Relaxed structures from a DFT study of Pb on C's site in Si2CN4 (Aea2)

They can include metastable forms and reference structures, such as a clean host or a free molecule. Learned potentials proposed many of the starting structures, and made any amorphous part.

A periodic cell (C11N48PbSi24), relaxed in r2SCAN with forces of up to 0.32 eV/Å left:
84
Lattice="10.9346 0 0 5.4673 -6.963 -7.2743 5.4673 6.963 -7.2743" pbc="T T T"
C 16.403 -0.001 -14.328
N 19.287 -1.218 -11.896
C 13.66 0.016 -11.901
C 19.141 -0.018 -11.899
N 13.509 1.215 -11.905
N 18.991 1.177 -11.854
N 13.815 -1.178 -11.849
Si 13.138 -4.155 -9.69
Si 7.619 -4.122 -9.679
Si 10.409 -2.828 -9.713
Si 15.814 -2.757 -9.725
Si 11.462 2.829 -9.713
Si 16.99 2.758 -9.722
Si 14.25 4.123 -9.68
Si 8.733 4.156 -9.69
N 10.669 -1.176 -9.452
N 15.917 -1.098 -9.471
C 10.936 0.001 -9.479
C 16.403 0.001 -9.491
N 16.887 1.101 -9.456
N 11.202 1.178 -9.449
N 8.92 -3.269 -8.951
N 12.95 3.27 -8.951
N 11.638 -3.763 -8.941
N 17.108 -3.559 -8.943
N 14.355 -3.217 -8.934
N 7.515 3.221 -8.933
N 15.696 3.563 -8.943
N 10.233 3.763 -8.941
Si 11.483 -4.141 -7.269
Si 5.892 -3.867 -7.261
Si 8.738 -2.85 -7.287
Si 14.151 -2.738 -7.281
Si 7.718 2.738 -7.281
Si 13.133 2.849 -7.288
Si 15.977 3.866 -7.26
Si 10.387 4.138 -7.268
N 13.489 -1.184 -7.183
C 8.353 -0.022 -7.154
C 13.519 0.021 -7.156
N 8.376 1.183 -7.187
N 8.353 -1.224 -7.073
N 13.523 1.224 -7.081
N 11.117 -5.772 -7.027
N 10.753 5.771 -7.029
N 15.866 -5.208 -6.93
N 5.996 5.21 -6.931
N 12.999 -3.782 -6.519
N 7.47 -3.746 -6.534
N 10.243 -3.2 -6.518
N 15.713 -2.741 -6.511
N 6.156 2.741 -6.51
N 11.627 3.196 -6.518
N 14.398 3.746 -6.533
N 8.87 3.781 -6.519
Si 13.152 -4.16 -4.857
Si 7.64 -4.119 -4.863
Si 14.229 4.119 -4.862
Si 8.718 4.159 -4.857
Si 10.406 -2.828 -4.848
Si 4.915 -2.725 -4.799
Si 6.019 2.726 -4.798
Si 11.464 2.824 -4.847
N 10.825 -1.204 -4.59
C 10.935 -0.002 -4.625
N 11.044 1.2 -4.585
C 5.465 0.002 -4.288
N 5.326 -1.191 -4.233
N 5.603 1.196 -4.224
N 6.123 -3.776 -4.12
N 11.622 -3.814 -4.115
N 3.401 -3.163 -4.093
N 8.871 -3.142 -4.101
N 13 3.138 -4.1
N 7.534 3.162 -4.093
N 4.813 3.78 -4.12
N 10.248 3.812 -4.117
N 2.988 -1.131 -2.2
C 2.644 0.017 -2.165
C 8.292 -0.016 -2.166
N 7.952 1.134 -2.202
N 8.722 -1.153 -2.028
N 2.21 1.154 -2.025
Pb 10.938 0.009 -0.305

A periodic cell (C11N48PbSi24, charge +2, atomic moments summing to 1.3 μB), relaxed in r2SCAN with forces of up to 0.12 eV/Å left:
84
Lattice="10.9346 0 0 5.4673 -6.963 -7.2743 5.4673 6.963 -7.2743" pbc="T T T"
C 16.355 0.074 -14.302
N 19.458 -1.135 -12.055
C 19.18 0.032 -11.962
N 13.828 -1.148 -11.767
N 18.919 1.202 -11.825
C 13.714 0.059 -11.697
N 13.549 1.252 -11.722
Si 7.683 -4.068 -9.756
Si 13.11 -4.147 -9.677
Si 10.383 -2.79 -9.702
Si 15.86 -2.836 -9.691
Si 11.387 2.836 -9.705
Si 16.917 2.781 -9.728
Si 8.691 4.168 -9.747
Si 14.132 4.167 -9.697
N 10.767 -1.16 -9.518
C 10.854 0.04 -9.485
N 16.272 -1.227 -9.404
C 16.446 -0.035 -9.429
N 10.937 1.243 -9.398
N 16.625 1.158 -9.385
N 17.094 -3.833 -8.969
N 7.481 3.222 -8.956
N 12.91 3.18 -8.974
N 15.651 3.708 -8.996
N 10.196 3.867 -8.964
N 11.598 -3.75 -8.946
N 14.35 -3.203 -8.947
N 8.867 -3.134 -8.938
Si 6.017 -4.119 -7.281
Si 11.424 -4.08 -7.27
Si 8.714 -2.777 -7.264
Si 14.18 -2.833 -7.279
Si 7.724 2.833 -7.309
Si 13.02 2.765 -7.31
Si 15.716 3.983 -7.348
Si 10.383 4.218 -7.288
N 5.69 -5.86 -7.112
C 13.605 -0.034 -7.051
N 13.327 1.138 -7.053
Pb 7.45 6.418 -7.051
N 10.981 -5.691 -6.989
N 8.264 -1.161 -7.004
N 13.891 -1.203 -6.988
C 8.162 0.035 -7.013
N 8.046 1.241 -6.957
N 10.729 5.839 -7.001
N 14.272 3.695 -6.552
N 7.524 -3.801 -6.507
N 12.952 -3.786 -6.535
N 15.694 -3.232 -6.532
N 10.233 -3.081 -6.518
N 11.538 3.196 -6.543
N 6.195 3.279 -6.489
N 8.827 3.922 -6.525
N 5.942 4.873 -6.526
Si 13.094 -4.147 -4.864
Si 4.907 -2.831 -4.864
Si 11.437 2.858 -4.86
Si 14.2 4.17 -4.89
Si 7.656 -4.093 -4.811
Si 10.385 -2.754 -4.833
N 5.628 1.173 -4.797
Si 5.977 2.804 -4.787
Si 8.71 4.166 -4.795
C 5.459 -0.019 -4.717
N 5.288 -1.205 -4.609
C 10.96 0.041 -4.575
N 10.812 -1.155 -4.524
N 11.128 1.234 -4.549
N 6.113 -3.798 -4.109
N 11.577 -3.786 -4.114
N 3.384 -3.166 -4.129
N 8.839 -3.072 -4.107
N 7.489 3.193 -4.082
N 12.93 3.307 -4.123
N 4.727 3.722 -4.079
N 10.218 3.8 -4.094
C 2.768 0.055 -2.449
N 2.711 1.25 -2.436
N 2.761 -1.152 -2.232
N 7.945 1.171 -2.189
C 8.183 -0.006 -2.119
N 8.424 -1.185 -1.982

A periodic cell (C11N48PbSi24, charge -2), relaxed in r2SCAN with forces of up to 0.13 eV/Å left:
84
Lattice="10.9346 0 0 5.4673 -6.963 -7.2743 5.4673 6.963 -7.2743" pbc="T T T"
C 16.38 0.063 -14.333
N 13.866 -1.13 -11.817
C 13.721 0.07 -11.832
N 18.821 1.154 -11.78
N 13.543 1.262 -11.806
C 19.116 -0.023 -11.707
N 19.345 -1.192 -11.535
Si 7.743 -4.008 -9.773
Si 11.438 2.847 -9.773
Si 13.198 -4.145 -9.69
Si 10.47 -2.798 -9.739
Si 15.929 -2.782 -9.684
N 10.887 1.244 -9.719
Si 16.97 2.87 -9.698
Si 14.184 4.113 -9.669
Si 8.759 4.21 -9.747
C 10.898 0.039 -9.627
N 10.905 -1.162 -9.497
N 16.163 -1.123 -9.412
C 16.442 0.047 -9.444
N 16.704 1.224 -9.412
N 17.18 -3.697 -8.966
N 12.959 3.088 -8.983
N 7.537 3.287 -8.955
N 10.264 3.841 -8.969
N 11.689 -3.746 -8.941
N 14.418 -3.193 -8.944
N 8.972 -3.11 -8.948
N 15.699 3.737 -8.924
N 12.691 0.856 -7.407
Si 5.997 -4.17 -7.273
Si 11.5 -4.096 -7.27
Si 14.251 -2.852 -7.263
Si 8.78 -2.769 -7.282
Si 12.998 2.536 -7.325
Si 7.735 2.863 -7.297
Si 10.427 4.194 -7.291
C 13.237 -0.203 -7.199
N 8.315 1.271 -7.158
Si 15.673 3.739 -7.181
C 8.347 0.066 -7.105
N 10.987 -5.696 -7.025
N 8.395 -1.136 -6.999
N 10.812 5.825 -7.035
Pb 6.153 6.443 -7.003
N 5.328 -5.615 -6.913
N 13.734 -1.27 -6.95
N 15.804 -2.976 -6.571
N 13.036 -3.856 -6.526
N 7.577 -3.748 -6.545
N 10.313 -3.08 -6.518
N 6.218 3.029 -6.533
N 11.612 3.222 -6.54
N 8.904 3.884 -6.525
N 14.371 2.901 -6.448
N 15.289 5.175 -6.392
Si 14.422 4.277 -5.089
Si 7.701 -4.071 -4.876
Si 4.944 -2.763 -4.89
Si 13.157 -4.191 -4.841
Si 10.439 -2.731 -4.832
Si 6.096 2.785 -4.83
Si 11.562 2.934 -4.841
Si 8.791 4.203 -4.836
C 10.977 0.099 -4.582
N 11.16 1.289 -4.558
N 5.165 -1.142 -4.471
N 10.788 -1.098 -4.542
C 5.529 0.003 -4.515
N 5.904 1.145 -4.476
N 13.059 3.328 -4.152
N 6.201 -3.667 -4.135
N 11.651 -3.711 -4.094
N 3.457 -3.217 -4.122
N 8.924 -3.125 -4.094
N 7.607 3.207 -4.092
N 4.859 3.703 -4.09
N 10.309 3.879 -4.102
N 2.953 -1.105 -2.315
C 2.819 0.099 -2.325
N 2.675 1.293 -2.27
C 8.186 -0.024 -2.173
N 8.047 1.174 -2.169
N 8.3 -1.226 -2.142

A periodic cell (C11N48PbSi24, charge -4), relaxed in r2SCAN with forces of up to 0.20 eV/Å left:
84
Lattice="10.9346 0 0 5.4673 -6.963 -7.2743 5.4673 6.963 -7.2743" pbc="T T T"
N 19.282 -1.269 -11.91
C 19.1 -0.079 -11.889
C 13.695 0.094 -11.891
N 13.528 1.288 -11.918
N 13.902 -1.096 -11.771
N 18.87 1.102 -11.765
Si 13.143 -4.271 -9.664
Si 7.685 -4.104 -9.674
Si 10.434 -2.832 -9.734
Si 15.867 -2.836 -9.683
C 10.878 0.017 -9.65
Si 11.44 2.843 -9.732
Si 8.715 4.131 -9.698
N 10.73 -1.175 -9.625
N 11.006 1.212 -9.621
Si 16.882 2.847 -9.65
Si 14.104 4.261 -9.598
N 16.113 -1.169 -9.432
C 16.358 0.011 -9.434
N 16.598 1.191 -9.371
N 8.924 -3.146 -8.952
N 12.96 3.048 -8.968
N 11.666 -3.675 -8.942
N 17.142 -3.684 -8.926
N 14.395 -3.293 -8.935
N 7.478 3.224 -8.926
N 10.194 3.726 -8.947
N 15.649 3.77 -8.924
N 11.284 5.7 -7.403
N 11.279 -5.92 -7.256
Si 11.521 -4.29 -7.323
Si 8.822 -2.789 -7.27
Si 14.171 -2.848 -7.286
N 13.468 -1.296 -7.278
Si 13.078 2.74 -7.282
Si 7.74 2.875 -7.254
Si 10.512 4.274 -7.317
Si 5.947 -4.015 -7.188
Si 15.903 4.09 -7.197
N 8.674 -1.101 -7.07
C 13.416 -0.101 -7.143
C 8.499 0.093 -7.101
N 8.374 1.293 -7.093
N 13.318 1.086 -6.965
N 5.419 -5.443 -6.664
N 5.388 5.55 -6.65
N 13.013 -3.847 -6.489
N 7.514 -3.552 -6.497
N 10.28 -3.311 -6.5
N 15.72 -2.789 -6.541
N 6.183 2.919 -6.538
N 11.577 3.133 -6.513
N 14.353 3.561 -6.512
N 8.917 3.948 -6.533
Si 7.655 -4.03 -4.859
Si 14.234 4.069 -4.897
Si 13.119 -4.227 -4.831
Si 10.403 -2.86 -4.834
Si 4.875 -2.741 -4.836
Si 6.072 2.775 -4.842
Si 11.457 2.814 -4.841
Si 8.746 4.229 -4.837
N 10.875 -1.222 -4.702
C 10.959 -0.019 -4.639
N 11.065 1.181 -4.548
C 5.445 0.008 -4.42
N 5.819 1.148 -4.434
N 5.052 -1.129 -4.331
N 11.607 -3.822 -4.064
N 6.155 -3.641 -4.096
N 3.392 -3.241 -4.091
N 8.874 -3.082 -4.053
N 7.565 3.198 -4.086
N 12.98 3.156 -4.088
N 4.782 3.665 -4.099
N 10.266 3.817 -4.097
N 2.907 -1.176 -2.215
C 2.796 0.025 -2.214
N 2.666 1.226 -2.167
N 7.877 1.09 -2.067
N 8.09 -1.213 -1.907
C 7.506 -0.074 -1.582
Pb 10.765 0.05 -0.911
C 6.277 -0.088 -0.472

A periodic cell (C11N48PbSi24, charge -3, atomic moments summing to 0.5 μB), relaxed in r2SCAN with forces of up to 0.14 eV/Å left:
84
Lattice="10.9346 0 0 5.4673 -6.963 -7.2743 5.4673 6.963 -7.2743" pbc="T T T"
C 16.391 0.058 -14.337
C 13.448 -0.002 -12.112
N 18.799 1.149 -11.792
N 13.531 1.221 -11.774
N 13.939 -1.108 -11.714
C 19.123 -0.019 -11.686
N 19.375 -1.18 -11.49
Si 7.74 -3.998 -9.774
Si 11.435 2.839 -9.775
Si 13.205 -4.15 -9.698
Si 10.478 -2.803 -9.732
Si 15.927 -2.776 -9.696
N 10.872 1.238 -9.695
Si 16.96 2.873 -9.692
Si 14.175 4.098 -9.686
Si 8.758 4.211 -9.747
C 10.902 0.032 -9.615
N 10.915 -1.169 -9.482
N 16.187 -1.124 -9.396
C 16.444 0.049 -9.437
N 16.707 1.228 -9.396
N 17.183 -3.684 -8.971
N 12.949 3.092 -8.977
N 7.532 3.296 -8.955
N 10.258 3.833 -8.967
N 11.697 -3.753 -8.938
N 14.423 -3.204 -8.944
N 8.977 -3.112 -8.945
N 15.69 3.748 -8.927
N 12.708 0.869 -7.381
Si 6 -4.169 -7.275
Si 11.503 -4.1 -7.267
Si 14.255 -2.857 -7.268
Si 8.775 -2.773 -7.277
Si 13.001 2.553 -7.322
Si 7.735 2.88 -7.292
Si 10.421 4.189 -7.288
C 13.245 -0.198 -7.201
N 8.305 1.28 -7.157
Si 15.682 3.793 -7.18
C 8.352 0.075 -7.112
N 10.831 5.82 -7.06
N 11.004 -5.702 -7.025
N 13.73 -1.274 -6.972
N 8.417 -1.127 -7.015
N 5.333 -5.604 -6.922
Pb 6.283 6.484 -6.89
N 15.802 -2.968 -6.569
N 13.036 -3.853 -6.521
N 7.57 -3.733 -6.548
N 10.313 -3.086 -6.52
N 14.373 2.943 -6.457
N 6.216 3.044 -6.536
N 11.607 3.219 -6.535
N 8.904 3.892 -6.525
N 15.323 5.204 -6.349
Si 14.443 4.291 -5.079
Si 7.689 -4.159 -4.884
Si 4.947 -2.772 -4.887
Si 13.149 -4.19 -4.837
Si 10.416 -2.746 -4.83
Si 6.107 2.787 -4.834
Si 11.559 2.934 -4.836
Si 8.773 4.265 -4.825
N 10.755 -1.103 -4.554
C 10.979 0.088 -4.584
N 11.2 1.272 -4.556
N 5.146 -1.143 -4.468
C 5.525 -0.002 -4.53
N 5.912 1.136 -4.513
N 13.062 3.34 -4.154
N 6.195 -3.668 -4.129
N 11.646 -3.706 -4.09
N 3.453 -3.222 -4.121
N 8.906 -3.148 -4.104
N 7.615 3.19 -4.096
N 4.865 3.685 -4.077
N 10.302 3.86 -4.104
N 2.97 -1.098 -2.328
C 2.822 0.104 -2.332
N 2.676 1.299 -2.283
N 8.282 -1.237 -2.162
C 8.181 -0.034 -2.178
N 8.044 1.165 -2.164

A periodic cell (C11N48PbSi24, charge -1, atomic moments summing to 0.7 μB), relaxed in r2SCAN with forces of up to 0.14 eV/Å left:
84
Lattice="10.9346 0 0 5.4673 -6.963 -7.2743 5.4673 6.963 -7.2743" pbc="T T T"
C 16.374 0.065 -14.328
N 13.828 -1.137 -11.822
C 19.107 -0.031 -11.765
C 13.715 0.068 -11.831
N 18.83 1.15 -11.817
N 13.54 1.26 -11.82
N 19.333 -1.205 -11.618
Si 7.748 -4.011 -9.775
Si 11.429 2.844 -9.769
Si 13.204 -4.156 -9.693
Si 10.483 -2.805 -9.742
Si 15.923 -2.767 -9.697
N 10.882 1.242 -9.703
Si 16.97 2.862 -9.704
Si 14.184 4.114 -9.669
Si 8.747 4.211 -9.739
C 10.899 0.036 -9.626
N 10.911 -1.168 -9.516
N 16.138 -1.117 -9.407
C 16.427 0.05 -9.444
N 16.698 1.224 -9.412
N 17.192 -3.658 -8.964
N 8.979 -3.112 -8.955
N 12.955 3.089 -8.988
N 7.533 3.273 -8.955
N 10.259 3.851 -8.974
N 11.697 -3.754 -8.945
N 14.425 -3.202 -8.946
N 15.701 3.732 -8.924
N 12.741 0.873 -7.375
Si 6.041 -4.077 -7.289
Si 11.5 -4.102 -7.273
Si 8.804 -2.757 -7.289
Si 14.238 -2.85 -7.273
Si 12.975 2.557 -7.331
Si 7.743 2.841 -7.302
Si 10.416 4.203 -7.294
C 13.282 -0.189 -7.181
N 8.349 1.267 -7.153
Si 15.706 3.726 -7.193
C 8.359 0.062 -7.105
N 10.982 -5.694 -7.018
N 5.376 -5.571 -6.962
N 8.382 -1.141 -7.002
N 10.807 5.827 -7.029
N 13.779 -1.259 -6.945
Pb 6.126 6.449 -6.872
N 15.781 -3.034 -6.551
N 13.037 -3.854 -6.53
N 7.589 -3.734 -6.548
N 10.325 -3.072 -6.521
N 6.219 2.994 -6.538
N 14.335 3.01 -6.467
N 11.592 3.219 -6.539
N 8.887 3.893 -6.534
N 15.375 5.178 -6.396
Si 14.413 4.238 -5.07
Si 7.707 -4.067 -4.871
Si 4.934 -2.774 -4.869
Si 13.147 -4.186 -4.843
Si 10.438 -2.727 -4.833
Si 6.104 2.767 -4.828
Si 11.554 2.928 -4.84
Si 8.785 4.2 -4.841
C 10.971 0.099 -4.574
N 5.148 -1.15 -4.487
N 10.782 -1.097 -4.539
C 5.523 -0.008 -4.522
N 5.902 1.132 -4.476
N 11.155 1.29 -4.543
N 13.061 3.309 -4.153
N 6.196 -3.686 -4.139
N 11.646 -3.716 -4.097
N 3.445 -3.219 -4.115
N 8.921 -3.122 -4.093
N 7.612 3.192 -4.095
N 4.864 3.697 -4.098
N 10.307 3.887 -4.109
N 2.899 -1.113 -2.268
C 2.792 0.095 -2.301
C 8.189 -0.031 -2.162
N 8.059 1.167 -2.164
N 2.655 1.29 -2.25
N 8.3 -1.233 -2.113

A periodic cell (C11N48PbSi24, charge +1, atomic moments summing to 0.7 μB), relaxed in r2SCAN with forces of up to 0.20 eV/Å left:
84
Lattice="10.9346 0 0 5.4673 -6.963 -7.2743 5.4673 6.963 -7.2743" pbc="T T T"
C 16.359 0.069 -14.304
N 19.464 -1.146 -12.043
C 19.177 0.021 -11.965
N 18.894 1.185 -11.836
N 13.836 -1.154 -11.729
C 13.73 0.053 -11.689
N 13.585 1.25 -11.7
Si 8.7 4.184 -9.756
Si 7.67 -4.065 -9.739
Si 13.112 -4.143 -9.679
Si 10.384 -2.794 -9.706
Si 15.877 -2.838 -9.673
Si 11.39 2.84 -9.709
Si 16.924 2.796 -9.725
Si 14.132 4.16 -9.707
N 10.782 -1.163 -9.535
C 10.864 0.039 -9.499
N 16.246 -1.205 -9.418
C 16.43 -0.016 -9.431
N 10.943 1.241 -9.406
N 16.618 1.177 -9.378
N 17.1 -3.814 -8.951
N 14.351 -3.203 -8.951
N 7.485 3.247 -8.959
N 12.913 3.178 -8.971
N 15.653 3.722 -8.996
N 10.2 3.868 -8.961
N 11.599 -3.752 -8.945
N 8.871 -3.124 -8.94
Si 5.997 -4.255 -7.268
Si 11.424 -4.083 -7.269
Si 8.693 -2.781 -7.265
Si 14.199 -2.85 -7.279
Si 13.022 2.76 -7.308
Si 7.727 2.859 -7.308
Si 15.721 4.008 -7.345
Si 10.378 4.216 -7.281
C 13.6 -0.046 -7.055
N 13.33 1.13 -7.053
Pb 7.268 6.574 -7.057
N 10.974 -5.694 -6.992
N 8.275 -1.15 -7.013
N 13.875 -1.216 -6.997
C 8.158 0.045 -7.031
N 8.029 1.25 -6.986
N 10.772 5.83 -7.003
N 5.71 -5.893 -6.92
N 14.275 3.689 -6.554
N 7.523 -3.811 -6.516
N 12.956 -3.792 -6.536
N 15.708 -3.244 -6.548
N 10.225 -3.085 -6.524
N 11.545 3.195 -6.54
N 6.2 3.297 -6.49
N 8.845 3.903 -6.511
N 5.919 4.896 -6.498
Si 13.095 -4.156 -4.865
Si 4.911 -2.849 -4.886
Si 11.44 2.861 -4.855
Si 14.209 4.158 -4.888
Si 7.65 -4.115 -4.827
Si 10.38 -2.757 -4.84
N 5.64 1.167 -4.805
Si 5.991 2.801 -4.795
Si 8.721 4.175 -4.797
C 5.459 -0.026 -4.73
N 5.277 -1.21 -4.627
C 10.955 0.04 -4.576
N 11.133 1.231 -4.559
N 10.792 -1.154 -4.523
N 6.122 -3.784 -4.105
N 11.58 -3.776 -4.114
N 3.397 -3.197 -4.132
N 8.839 -3.084 -4.115
N 7.498 3.195 -4.083
N 12.932 3.312 -4.119
N 4.733 3.7 -4.077
N 10.228 3.802 -4.083
C 2.78 0.068 -2.454
N 2.724 1.266 -2.413
N 2.784 -1.142 -2.308
N 7.943 1.172 -2.194
C 8.176 -0.006 -2.132
N 8.402 -1.189 -2.008

A periodic cell (C11N48PbSi24, charge +2, atomic moments summing to 1.3 μB), relaxed in r2SCAN with forces of up to 0.17 eV/Å left:
84
Lattice="10.9346 0 0 5.4673 -6.963 -7.2743 5.4673 6.963 -7.2743" pbc="T T T"
C 16.445 -0.031 -14.331
Pb 10.711 0.44 -12.461
N 13.226 1.095 -12.11
C 13.699 -0.032 -11.995
N 14.014 -1.177 -11.864
C 18.948 -0.081 -11.885
N 18.915 1.13 -11.935
N 19.15 -1.27 -11.806
Si 13.181 -4.184 -9.751
Si 15.897 -2.82 -9.765
Si 7.745 -4.194 -9.749
Si 10.462 -2.837 -9.727
Si 11.478 2.813 -9.703
Si 16.942 2.796 -9.726
Si 8.728 4.114 -9.716
Si 14.204 4.109 -9.746
N 16.268 -1.208 -9.461
C 16.392 -0.01 -9.492
N 11.049 1.181 -9.497
N 16.508 1.19 -9.464
N 10.893 -1.226 -9.387
C 10.977 -0.025 -9.421
N 11.66 -3.841 -9.001
N 17.159 -3.758 -9.047
N 8.939 -3.184 -9.011
N 14.386 -3.191 -9.002
N 7.527 3.13 -8.977
N 13.003 3.128 -8.983
N 10.262 3.791 -8.984
N 15.728 3.789 -8.987
Si 6.119 -4.026 -7.404
Si 11.477 -4.186 -7.323
Si 8.807 -2.788 -7.343
Si 14.16 -2.838 -7.345
Si 7.696 2.81 -7.3
Si 13.15 2.781 -7.306
Si 10.443 4.127 -7.302
Si 15.859 4.1 -7.315
N 8.418 -1.176 -7.09
C 8.221 0.011 -7.054
C 13.776 -0.019 -7.052
N 11.092 -5.794 -7.015
N 13.998 -1.207 -7.008
N 8.012 1.194 -6.958
N 13.579 1.168 -7.034
N 10.864 5.733 -7.021
N 5.327 5.817 -7.044
N 15.801 -4.927 -6.736
N 12.982 -3.797 -6.559
N 7.567 -3.744 -6.586
N 10.287 -3.186 -6.571
N 11.634 3.111 -6.563
N 6.181 3.211 -6.553
N 8.91 3.799 -6.571
N 14.35 3.793 -6.554
N 15.676 -3.312 -6.51
Si 7.675 -4.151 -4.914
Si 13.125 -4.164 -4.888
Si 10.414 -2.86 -4.887
Si 11.496 2.737 -4.886
Si 6.02 2.836 -4.878
Si 8.796 4.11 -4.892
Si 14.192 4.093 -4.865
Si 4.938 -2.81 -4.815
N 5.329 -1.189 -4.747
C 5.475 0.013 -4.699
N 10.692 -1.239 -4.565
C 10.906 -0.055 -4.617
N 11.105 1.131 -4.605
N 5.619 1.206 -4.62
N 13.039 3.048 -4.158
N 6.164 -3.807 -4.125
N 11.634 -3.812 -4.127
N 8.916 -3.298 -4.131
N 3.437 -3.245 -4.115
N 7.537 3.204 -4.142
N 10.298 3.744 -4.15
N 4.812 3.84 -4.146
N 8.318 -1.242 -2.251
C 8.22 -0.039 -2.283
N 8.112 1.16 -2.264
N 2.851 -1.224 -2.244
C 2.728 -0.028 -2.181
N 2.591 1.167 -2.05

A periodic cell (C11N48PbSi24), relaxed in r2SCAN with forces of up to 0.38 eV/Å left:
84
Lattice="10.9346 0 0 5.4673 -6.963 -7.2743 5.4673 6.963 -7.2743" pbc="T T T"
C 16.418 0.007 -14.337
Pb 10.931 0.024 -12.334
C 13.812 -0.053 -11.873
C 18.998 0.026 -11.872
N 13.455 1.106 -11.917
N 18.797 1.209 -11.904
N 14.04 -1.232 -11.778
N 19.316 -1.142 -11.786
Si 7.669 -4.195 -9.733
Si 13.122 -4.115 -9.724
Si 15.919 -2.867 -9.69
Si 10.363 -2.808 -9.674
Si 11.53 2.814 -9.668
Si 16.917 2.859 -9.69
Si 8.773 4.11 -9.723
Si 14.232 4.188 -9.726
N 16.366 -1.22 -9.48
C 16.422 -0.006 -9.5
N 16.477 1.209 -9.484
N 10.698 -1.179 -9.314
C 10.952 0.001 -9.308
N 11.205 1.182 -9.311
N 17.068 -3.953 -8.976
N 11.606 -3.762 -8.97
N 8.838 -3.184 -8.964
N 14.358 -3.155 -8.983
N 7.541 3.146 -8.98
N 13.055 3.189 -8.959
N 10.285 3.762 -8.958
N 15.77 3.947 -8.974
Si 5.912 -4.579 -7.338
Si 11.434 -4.119 -7.296
Si 8.621 -2.869 -7.284
Si 14.251 -2.839 -7.292
Si 7.646 2.848 -7.286
Si 13.284 2.881 -7.279
Si 10.463 4.132 -7.285
Si 15.983 4.59 -7.336
N 16.183 -6.218 -7.181
N 5.719 6.227 -7.166
N 11.111 -5.76 -7.03
N 8.211 -1.229 -7.006
N 14.044 -1.16 -7.019
C 8.049 -0.027 -7.029
C 13.864 0.041 -7.035
N 7.872 1.173 -7
N 13.703 1.243 -7.001
N 10.789 5.774 -7.03
N 7.461 -3.965 -6.58
N 10.18 -3.184 -6.557
N 11.72 3.186 -6.557
N 6.183 3.437 -6.552
N 14.43 3.993 -6.57
N 12.936 -3.697 -6.545
N 15.712 -3.429 -6.549
N 8.952 3.722 -6.537
Si 7.674 -4.194 -4.89
Si 13.097 -4.084 -4.878
Si 4.98 -2.884 -4.918
Si 10.364 -2.812 -4.888
Si 11.534 2.792 -4.891
Si 5.984 2.878 -4.924
Si 8.804 4.076 -4.859
Si 14.219 4.192 -4.875
N 5.366 -1.213 -4.779
C 5.476 -0.002 -4.797
N 5.585 1.209 -4.784
C 10.943 -0.011 -4.675
N 11.253 1.151 -4.663
N 10.629 -1.172 -4.64
N 6.172 -3.853 -4.094
N 11.607 -3.717 -4.101
N 3.459 -3.222 -4.129
N 8.875 -3.227 -4.122
N 7.507 3.194 -4.135
N 13.03 3.187 -4.135
N 10.298 3.697 -4.098
N 4.796 3.848 -4.097
N 8.3 -1.167 -2.262
N 2.957 -1.224 -2.212
C 2.799 -0.031 -2.24
C 8.164 0.03 -2.248
N 2.673 1.167 -2.223
N 7.992 1.22 -2.193

A periodic cell (C11N48PbSi24, charge -2), relaxed in r2SCAN with forces of up to 0.41 eV/Å left:
84
Lattice="10.9346 0 0 5.4673 -6.963 -7.2743 5.4673 6.963 -7.2743" pbc="T T T"
C 16.411 0.048 -14.311
N 13.827 -1.119 -11.86
C 13.701 0.08 -11.885
N 13.604 1.278 -11.811
N 18.837 1.221 -11.592
C 19.106 0.025 -11.525
N 19.374 -1.141 -11.414
Si 7.765 -3.996 -9.783
Si 13.192 -4.154 -9.73
Si 10.494 -2.809 -9.72
Si 15.941 -2.784 -9.676
Si 11.452 2.816 -9.745
Si 16.952 2.903 -9.664
Si 14.172 4.093 -9.66
Si 8.777 4.245 -9.721
C 10.937 0.012 -9.576
N 10.891 1.219 -9.637
N 10.977 -1.19 -9.468
N 16.137 -1.112 -9.384
C 16.39 0.069 -9.411
N 16.624 1.256 -9.377
N 17.208 -3.69 -8.973
N 12.981 3.037 -8.962
N 7.541 3.305 -8.956
N 10.287 3.84 -8.965
N 11.703 -3.784 -8.927
N 14.436 -3.271 -8.941
N 8.986 -3.095 -8.941
N 15.697 3.812 -8.897
Si 6.13 -4.297 -7.307
Si 14.275 -2.934 -7.257
Si 8.802 -2.731 -7.277
N 12.771 0.799 -7.325
Si 13.044 2.493 -7.294
Si 7.733 2.92 -7.291
Si 10.464 4.186 -7.287
Si 11.494 -4.111 -7.246
C 13.348 -0.252 -7.168
Si 15.666 3.821 -7.152
N 6.007 -5.912 -7.093
C 8.338 0.108 -7.097
N 8.237 1.309 -7.115
N 10.979 -5.708 -6.992
N 13.895 -1.31 -6.973
N 8.453 -1.09 -7.025
N 10.898 5.806 -7.024
Pb 14.945 -6.583 -6.904
N 13.019 -3.858 -6.479
N 7.6 -3.678 -6.525
N 15.786 -3.262 -6.547
N 10.329 -3.063 -6.508
N 6.231 3.166 -6.533
N 11.63 3.18 -6.54
N 8.935 3.901 -6.533
N 14.416 2.876 -6.439
N 15.196 5.197 -6.322
Si 14.396 4.266 -5.048
Si 7.72 -4.078 -4.875
Si 4.975 -2.825 -4.906
Si 6.08 2.82 -4.856
Si 13.144 -4.144 -4.775
Si 10.429 -2.709 -4.82
Si 11.555 2.947 -4.835
Si 8.782 4.234 -4.849
N 5.303 -1.182 -4.697
C 5.572 -0.008 -4.685
N 10.756 -1.07 -4.551
C 10.97 0.122 -4.561
N 5.863 1.158 -4.615
N 11.176 1.308 -4.508
N 13.051 3.377 -4.157
N 6.208 -3.724 -4.114
N 11.639 -3.672 -4.06
N 3.465 -3.152 -4.109
N 8.922 -3.116 -4.08
N 7.59 3.233 -4.11
N 4.852 3.711 -4.072
N 10.302 3.899 -4.101
N 8.009 1.137 -2.393
N 2.74 1.32 -2.372
C 8.097 -0.063 -2.324
C 2.85 0.125 -2.306
N 8.189 -1.259 -2.165
N 2.994 -1.078 -2.221
